Ge6SSe4Te (Cm) by HSE06 hybrid DFT => calculated band-gap energy 0.5 eV
WMo2S2Se4 (Cm, monoclinic) by r2SCAN+D3(BJ) => mh* (harmonic average over directions) 0.829 mₑ
Tm3PbGe (Pm-3m, cubic) by MVS => mean density of states in a window of roughly ±0.2 eV centred on EF 3.047 states/eV per atom, DOS spin polarization near EF -94.94 %, max. atomic spin moment ms 2.272 μB
Cs2AuH5 (I4mm, tetragonal), -3% biaxial strain parallel to (001) by TASK => mh* (harmonic average over directions) 1.712 mₑ
hexagonal La2O3 (P-3m1), +3% shear strain between [1-100] and [0001] by TASK (remark: doubtful) => mh* (harmonic average over directions) 2.123 mₑ
zircon-type hafnium orthosilicate, +1% axial strain along [001] at fixed cross-section by AM05 => mh* (harmonic average over directions) 2.306 mₑ, energy relative to the unstrained structure 1.426 meV atom⁻¹, uniaxial normal stress (compression negative) 4.706 GPa
SnHg3S4 (P-43m, cubic), (001) plane strained biaxially by +2%, remaining dimensions unchanged by r2SCAN+SOC => energy relative to the unstrained structure 7.251 meV atom⁻¹, mean biaxial stress (tension positive) 2.020 GPa
Cu2HgSiO4 (Pmn21, orthorhombic), -2.25% uniaxial deformation along [010] by MACE-MPA-0 (machine-learned potential) => energy relative to the unstrained structure 1.073 meV atom⁻¹, uniaxial normal stress (compression negative) -1.250 GPa
AgIrCu2Al2 (Fmm2, orthorhombic) by r2SCAN meta-GGA => crystal density 9.026 g/cc, mean NN distance 2.482 Å, cell length a 5.130 Å, unit-cell edge length b 9.052 Å, c 7.625 Å, average distance from the Ag site to its 13 nearest neighbors 2.899 Å
La2PbI2 (R-3m, rhombohedral), -0.5% biaxial strain parallel to (001) by rev-vdW-DF2 => energy relative to the unstrained structure 0.343 meV atom⁻¹, mean biaxial stress (tension positive) -0.263 GPa
MoCo4Ga3 (P4/mmm, tetragonal) by r2SCAN meta-GGA => wavenumber of the lowest-lying optical phonon at the Brillouin zone centre (negative if imaginary) 98.45 cm⁻¹
C6Cl4S4 (P21/c, monoclinic) by HSE06+D3(BJ) => calculated band-gap energy 2.0 eV
PtBr3 (platinum tribromide) (P321, trigonal) by r2SCAN meta-GGA => calculated band-gap energy 0.0 eV
Ca2Ni6SnC (R-3m, rhombohedral), +2.4% biaxial strain parallel to (0001) by DFT (PBEsol) (remark: doubtful: the average over energy may be far from the value at the Fermi level itself, and can even change the other way) => mean density of states in a window of roughly ±0.2 eV centred on EF 0.557 states/eV per atom
CaH2Te2 (P-3m1, trigonal) by DFT-LDA => calculated band-gap energy 2.0 eV
La2CoAg (P4/mmm, tetragonal) by r2SCAN meta-GGA => mean density of states in a window of roughly ±0.2 eV centred on EF 1.013 states/eV per atom, energy difference ΔE with respect to the P21/m phase 66.18 meV atom⁻¹
ZrPtGe4 (P2/m) by OFR2 (remark: doubtful: it includes the strain energy of another functional's geometry) => ΔEf -0.1 eV per atom
Pu3Cd (P4mm, tetragonal) by DFT (PBEsol) => crystal density 16.35 g/cc, mean NN distance 2.683 Å, cell length a 4.501 Å, c 4.236 Å, average distance from the Cd site to its 12 nearest neighbors 3.161 Å
CsEuTe2 (P63/mmc, hexagonal), -1.2% uniaxial deformation along [0001] by v2-sregTM => calculated band-gap energy 0.0 eV
Na2Ba2UO2S4 (P-1, triclinic) by r2SCAN meta-GGA => volume 23 Å³ per atom; vs measured: volume 22.92 Å³/atom (100 K, diffraction)
NaHS (Pmc21) by HSE06 hybrid DFT => average electron effective mass 0.43 mₑ
BaRu2SbP (I4mm, tetragonal), at the lattice parameters of BaRu2AsP by DFT (PBEsol) => incompressibility 108 GPa
TiS2 (titanium(IV) sulfide) (P63/mmc, hexagonal) by r2SCAN+rVV10 (remark: doubtful: so small a gap may close between the k-points) => median photon energy of the optical transitions 3.885 eV
Rh3Au (Pm-3m, cubic) by DFT-LDA => volume 14 Å³ per atom